Calculated properties

According to optB88-vdW, CGeSi3Sn5 in Cm (at a pressure of 1 GPa) has a calculated energy gap of 0.00 eV. According to hybrid DFT (HSE06), AlGa3CO4 in Cc has a calculated energy gap of 4.52 eV. According to DD-PBE0, YAsSe4 in P-1 (at 0.5 GPa) has a calculated energy gap of 1.31 eV. According to HSE03, SrAuO2 in R-3m (remark: doubtful: the cell isn't fully relaxed) has a calculated energy gap of 0.00 eV. At the r2SCAN+rVV10 level, Ge9Sn7 in P3m1 shows a calculated energy gap of 0.00 eV. According to hybrid DFT (HSE06), Ni2PdSn4 in R-3m (at a pressure of 12 GPa) has a calculated energy gap of 0.00 eV. According to BEEF-vdW, AuPt3 in I4/mmm has a calculated energy gap of 0.00 eV. At the rVV10 level, Hf3SSe4Te in P3m1 (under uniaxial strain of -1% in the [11-20] direction) shows a calculated energy gap of 0.00 eV. According to DFT-PBEsol, CoFe3Mg2Sc6 in I4mm has a calculated energy gap of 0.00 eV. At the CAM-B3LYP level, Li2NaInCl6 in R3 (-2.4% biaxial strain in the (10-10) plane) shows a calculated energy gap of 8.10 eV. According to rVV10, Al2Br4ClI in P1 (remark: doubtful: it relaxed to a cell whose proportions differ from the given one's by over 8%) has a calculated energy gap of 2.73 eV. According to HISS, CaSnO3 in C2/m has a calculated energy gap of 4.94 eV. Experimentally, CaSnO3 (Pnma) has an optical gap of 4.44 eV (at an unstated temperature). At the hybrid DFT (HSE06) level, GeNaP in P3m1 shows a calculated energy gap of 1.15 eV. According to hybrid DFT (HSE06), PbSeSnTe in P2/m has a calculated energy gap of 0.18 eV. At the SCAN+rVV10 level, Pb4S2SeTe in P4mm shows a calculated energy gap of 0.56 eV. At the hybrid DFT (HSE06) level, AgCuLa4Mg6 in Fmm2 shows a calculated energy gap of 0.00 eV. According to r2SCAN+SOC, Ca3Ga2Mg6Sr in R3m has a calculated energy gap of 0.00 eV. At the DFT-PBEsol level, Co3FeMn2Si6 in C2/m shows a calculated energy gap of 0.00 eV. According to hybrid DFT (HSE06), N2TiY in R-3m has a calculated energy gap of 0.00 eV. At the PBEsol+D3(BJ)-ATM level, CsNbF3 in Pm-3m (remark: doubtful: a missing or small moment may come from starting with too little spin, or none) shows a calculated energy gap of 0.00 eV. According to hybrid DFT (HSE06), Sc2PS in C2/m has a calculated energy gap of 0.00 eV. According to HSE12s, Ga2NTi6 in P-3m1 has a calculated energy gap of 0.00 eV. At the rVV10 level, oxygen in Cmcm (at a pressure of 1.5 GPa) shows a calculated energy gap of 0.83 eV. At the MS-PBEl level, CuZnZr in P-6m2 shows a calculated energy gap of 0.00 eV. At the DFT (r2SCAN) level, As2Ca2CsRb in P4mm (fixed CsRbCa2P2 cell) shows a calculated energy gap of 1.97 eV. According to RS-DDH, AlAs2Ga5P4 in P3m1 has a calculated energy gap of 0.97 eV. At the DFT-PBEsol level, GePtSi in P-62m shows a calculated energy gap of 0.00 eV. At the HSE12 level, Ir5Sr in P6/mmm shows a calculated energy gap of 0.00 eV. According to PBEsol+SOC, CuH6IrK2 in P-3m1 ((0001) biaxial strain, ε = -0.5%) has a calculated energy gap of 1.65 eV. At the hybrid DFT (HSE06) level, AgNO3 in R-3c shows a calculated energy gap of 3.13 eV. At the hybrid DFT (HSE06) level, MgCd3S4 in R3m shows a calculated energy gap of 2.45 eV. At the HISS level, AlAs7Ga5In in R3m shows a calculated energy gap of 1.44 eV.